Calculated properties

monoclinic KEuTi₂O₆ (Cm)
functional: the Hubbard-I limit (on PBEsol, with multiplets scaled to measurement)
rare-earth valence (Hubbard-I): 3
ΔCT (occupied bands → 4f states): 2.4 eV

EuMoO4Br (C2/m)
functional: the Hubbard-I limit (on PBEsol, with multiplets scaled to measurement)
rare-earth valence (Hubbard-I): 3
ΔCT (occupied bands → 4f states): 2.5 eV